Compound; Space group; Case; lab value; Theory; Remark; Result
Hf2SSe3; -; sheet; -; HSE03; -; calculated smallest direct gap 1.120 eV
MgCoTe2; P-4m2; -; -; DFT (PBE); "not the ground state; doubtful"; "spin polarisation near the Fermi level -25.15 %; largest spin moment on one atom 1.169 μB"
CoNa₃O₃; I4̄3m, no. 217; -; -; DFT (PBE); -; net magnetic moment 0.57 μB/atom
ordered W₀.₅Mo₀.₅Se₁.₇₅Te₀.₂₅; P3m1, no. 156; ε_biax = -4.5% in the (0001) plane, all other strains zero; -; PBE+D3(BJ); -; "hole mass (harmonic mean over directions) 0.698 m_e; energy relative to the unstrained cell 64.88 meV/atom; mean in-plane stress, positive in tension -12.44 GPa"
L10 CuNi; -; ε_biax = -0.8% in the (001) plane; -; EAM (force field); without LO-TO splitting; highest zone-center phonon frequency 277 cm-1
β-HgS; -; -; volume = 25.05 Å³/atom (diffraction); PBEsol+U; -; volume 25.5 Å³/atom
NbO₆Pb₂Ru; P4/mmm, no. 123; -; -; MACE-MPA-0 (machine-learned potential); -; volume 13.5 Å³/atom
ClNaO₃; P2₁3, no. 198; -; static permittivity = 5.28 (298 K, at 1 kHz); DFT (PBEsol); -; static dielectric constant 5.5
Ge₂Pd₆Si; P3, no. 143; ε_biax = +0.8% in the (0001) plane; -; MACE-MPA-0 (machine-learned potential); -; volume 15.2 Å³/atom
GeHfO₄; P4̄m2, no. 115; -; -; SevenNet-l3i5 (machine-learned potential); -; lowest optical phonon at the zone centre (negative if imaginary) -79.69 cm⁻¹
Ge₂SbScTe₅; P3m1, no. 156; -; -; r2SCAN meta-GGA; doubtful: it includes the strain energy of another functional's geometry; formation energy -0.43 eV/atom
B₁₂LaSn; P4/mmm, no. 123; -; -; MACE-MPA-0 (machine-learned potential); -; lowest optical phonon at the zone centre (negative if imaginary) 27.98 cm⁻¹